First-principles data

ZrIrSn (P-62c) / revPBE+D3 / E_f -0.80 eV atom⁻¹
BaV2O5(SeO3) (Pnma) / RPBE (remark: it relaxed far from the starting structure) / E_f -2.04 eV atom⁻¹
Tl2Hg3S4 (C2/c) / r²SCAN-L / E_f -0.30 eV atom⁻¹
tetragonal BiOI / BLYP (remark: it relaxed far from the starting structure) / E_f -0.91 eV atom⁻¹
NaSmP2S6 (P21/c) / PBE / E_f -0.93 eV atom⁻¹
CdI2-type CoBr2 / LAK / E_f -0.73 eV atom⁻¹; vs lab value: formation enthalpy = -215.7 kJ/mol (298 K, thermochemical compilation)
1T-TiS2 (P-3m1) / r²SCAN+rVV10 / E_f -1.51 eV atom⁻¹; vs lab value: formation enthalpy = -97.3 kcal/mol (α, 298 K)
PrB6 (Pm-3m) / r²SCAN0 / E_f -0.57 eV atom⁻¹
Th3P4-type Nd3Te4 / r²SCANh / E_f -1.75 eV atom⁻¹
NaBO2 (R-3c) / PET-MAD (a learned potential that was trained on r²SCAN), at its own relaxed structure and not DFT's / E_f -2.44 eV atom⁻¹; vs lab value: formation enthalpy = -975.7 kJ/mol (298 K)
orthorhombic perovskite SmFeO3 / PBE+U / E_f -2.74 eV atom⁻¹; vs lab value: formation enthalpy = -1355 kJ/mol (298.15 K, solid-state electrochemical cells and DSC)
D03 Fe3Si / HSEsol / E_f -0.15 eV atom⁻¹; vs lab value: formation enthalpy = -103 kJ/mol (at 298 K, by metal solution calorimetry)